Simulation summary

[DFT-PBEsol] CaRhCoP2 in I-4m2, tetragonal: bulk modulus = 130 GPa
[DFT-r2SCAN] V2Sn2S7Se in P3m1, trigonal (remark: doubtful: it includes the strain energy of another functional's geometry): formation enthalpy = -0.69 eV atom⁻¹
[DFT-PBEsol] Hg4S3Te in Pm: GH = 12.24 GPa, isotropic Young's modulus in the Voigt–Reuss–Hill (VRH) scheme = 34.11 GPa, isotropic Poisson ratio (VRH) = 0.393, speed of sound (longitudinal, polycrystalline) = 2.994 km s⁻¹, transverse acoustic velocity vT in polycrystalline form = 1.257 km s⁻¹, Debye temperature from elastic wave velocities = 140.2 K
[r2SCAN+D3(BJ)] Re2VS4Te2 in P3m1, trigonal: electronic DOS in a window of about ±0.2 eV centered on the Fermi energy = 0.462 states/eV per atom, spin polarisation of the electronic states near the Fermi level = -8.97 %, maximum local spin moment = 1.009 μ_B
[LAK] A15 Nb3Ir: electronic DOS in a window of about ±0.2 eV centered on the Fermi energy = 0.520 states/eV per atom
[DFT-r2SCAN] SrCaCd2O4 in I4/mmm, tetragonal: crystal density = 5.688 g/cm³, average nearest-neighbor distance = 2.295 Å, unit cell dimension a = 6.106 Å, c lattice constant = 6.523 Å, mean bond length between the Cd site and its 4 nearest neighbours = 2.159 Å
[DFT-r2SCAN] Sn2SeTe in P4/mmm, tetragonal, on the lattice of Ge2SeTe: calculated electronic band gap = 0.00 eV
[DFT-PBEsol] Ca2MgO3 in P-3m1, trigonal: orientationally averaged effective hole mass (harmonic average) = 0.879 m_0, GH = 80.93 GPa, isotropic Young's modulus in the Voigt–Reuss–Hill (VRH) scheme = 199.9 GPa, elastic stiffness c11 = 225.5 GPa, elastic stiffness c12 = 79.51 GPa
[DFT-PBEsol] Ga2SSe2 in Cc, monoclinic (remark: doubtful): average nearest-neighbor distance = 2.305 Å
[DFT-r2SCAN] Ir3Co in I4/mmm, tetragonal, +1% uniaxial strain along [001] (remark: doubtful): orbital contribution to the magnetic moment of the most magnetic element = 0.039 μ_B, energy relative to the unstrained structure = 1.639 meV/atom, tension-positive uniaxial stress = 3.811 GPa
[MACE-MPA-0+D3(BJ) (machine-learned potential)] Ta4Ir5As5 in I-4, tetragonal: elastic stiffness c44 = 21.49 GPa, isotropic Poisson ratio (VRH) = 0.447, speed of sound (longitudinal, polycrystalline) = 4.151 km s⁻¹, transverse acoustic velocity vT in polycrystalline form = 1.286 km s⁻¹, Debye temperature from elastic wave velocities = 164.2 K
[DFT-HSE06] Y2TaNbSn2 in P-4m2, +1.5% shear strain between [110] and [001]: electronic DOS in a window of about ±0.2 eV centered on the Fermi energy = 0.817 states/eV per atom, energy relative to the unstrained structure = 0.880 meV/atom, shear stress = 0.788 GPa
[DFT-PBEsol] B19 TiAu, at 7.5 GPa: electronic DOS in a window of about ±0.2 eV centered on the Fermi energy = 0.923 states/eV per atom, ⟨vF⟩ = 3.375 10⁵ m/s, spin polarisation of the electronic states near the Fermi level = 5.13 %, maximum local spin moment = 0.369 μ_B [expt.: TiAu (Pmma): ordered moment 0.15 μB (for Ti, at 2 K, by neutron diffraction, on a polycrystal)]
[DFT (LDA)] AgSb2Te4 in R-3m, rhombohedral (remark: doubtful): electronic DOS in a window of about ±0.2 eV centered on the Fermi energy = 0.480 states/eV per atom
[DFT-PBEsol] Sc3GaO in Pm-3m: volume = 15.9 Å3/atom
[DFT-PBEsol] Co3Ni2AgSb6 in R-3, rhombohedral: electronic DOS in a window of about ±0.4 eV centered on the Fermi energy = 0.633 states/eV per atom
[rev-vdW-DF2] NbMo2Se4Te2 in P3m1, trigonal: total magnetic moment per atom = 0.07 Bohr magnetons per atom
[DFT-r2SCAN] Sc3PtCu2Al3 in P-62m: electronic DOS in a window of about ±0.2 eV centered on the Fermi energy = 0.506 states/eV per atom
[PET-OMat-S (machine-learned potential)] Ir4Au5 in I4/mmm, tetragonal: min. optical phonon freq. at Γ (imag. as negative) = -58.05 cm^-1
[DFT-HSE06] Ba4Si2N4Br2ICl in P1, on the lattice of Ba4C2N4Br2ICl: calculated electronic band gap = 3.43 eV
[DFT-HSE06] Ag2MgI4 in Cmmm, orthorhombic: calculated Eg^dir = 1.879 eV
[r2SCAN+D3(BJ)] C6H6N2O2Te in P-1, triclinic, +2% biaxial strain in the (001) plane: unit cell dimension a = 4.991 Å, lattice constant b = 6.293 Å, c lattice constant = 12.87 Å, crystal density = 2.230 g/cm³, average nearest-neighbor distance = 1.184 Å, shortest bond length from O to its first coordination sphere = 0.991 Å
[DFT-r2SCAN] ZrSi2O6 in C222, at 5 GPa (remark: doubtful): orientationally averaged effective hole mass (harmonic average) = 1.732 m_0
[TASK] NiAs-type MgTe, +3% biaxial strain in the (0001) plane: orientationally averaged effective hole mass (harmonic average) = 0.377 m_0